DFT results

La6Cu6O17 (space group C2/m); r2SCAN (remark: has imaginary modes; may be too low, without LO-TO splitting); high-frequency edge of the phonon DOS 681 cm^-1
Bi2O2Se (space group I4/mmm); HSE06; ε∞ 10.4; real part of the refractive index 3.23; birefringence 0.388; below-bandgap Fresnel reflectance 0.277; electronic polarizability 16.8 Å³ per formula unit; vs lab value: electronic permittivity 13.3 (single crystal, in the basal plane, infrared reflectivity fit)
wurtzite ZnTe (space group P63mc); r²SCAN + SOC; intrinsic carrier concentration at 900 K 8.3e+14 per cm³
ZnInVF6 (space group C2); r²SCAN+U and HSE06; highest longitudinal-optic (LO) polar mode frequency 581 cm^-1
Na2Cd(SO4)2 (space group C2/c); r2SCAN; εs 8.5
Al5O3N3 (space group Pmm2); r2SCAN; maximum longitudinal piezoelectric modulus e 0.69 C m⁻²; largest longitudinal piezoelectric charge coefficient 5.1 pC/N; maximum shear piezoelectric coefficient d 10.8 pC/N; absolute hydrostatic piezoelectric constant dh 1.0 pC/N; maximum longitudinal piezoelectric voltage coefficient g33* 87.9 mV m/N; maximum thickness-mode electromechanical coupling coefficient k_t² 3.9 %
AgMnF4 (space group P21/c); r²SCAN+U; average vibrational frequency of the silver atoms 77 cm^-1; average vibrational frequency of the manganese atoms 292 cm^-1; average vibrational frequency of the fluorine atoms 276 cm^-1
CuAlTiS4 (space group Imma), at 300 K; r2SCAN; size of cubic forces relative to harmonic forces in per cent for classical thermal motion 20; four-phonon percentage of the total scattering rate of heat-carrying phonons 11; wave-like tunneling share of κL in percent 8
ZnNi2F6 (space group P42/mnm), T/K = 600; r²SCAN+U; lattice thermal conductivity along the a axis 4.5 W/m-K; b-axis lattice thermal conductivity 4.5 W/m-K; κph ∥ c 6.3 W/m-K
Mn3CrS6 (space group R-3), T/K = 600; r2SCAN; upper cut-off frequency enclosing 50% of the integrated spectral thermal conductivity κ(ω) for 100 nm grains 66 cm^-1; upper cut-off frequency enclosing 90% of the integrated spectral thermal conductivity κ(ω) for 100 nm grains 186 cm^-1
RbH5P2O8 (space group C2/c), electrons; HSE06 + SOC; (S²σ/τ)_max at room temperature 3.0 ×10¹⁰ W/(m K² s); (S²σ/τ)_max at T = 600 K 8.4 ×10¹⁰ W/(m K² s); (S²σ/τ)_max at T = 900 K 15 ×10¹⁰ W/(m K² s)
CaAgSb (space group Pnma); HSE06 + SOC; intrinsic thermopower at room temperature with a scattering rate proportional to the density of states 548 uV/K; intrinsic thermopower at 600 K with a scattering rate proportional to the density of states 283 uV/K; intrinsic thermopower at 900 K with a scattering rate proportional to the density of states 193 uV/K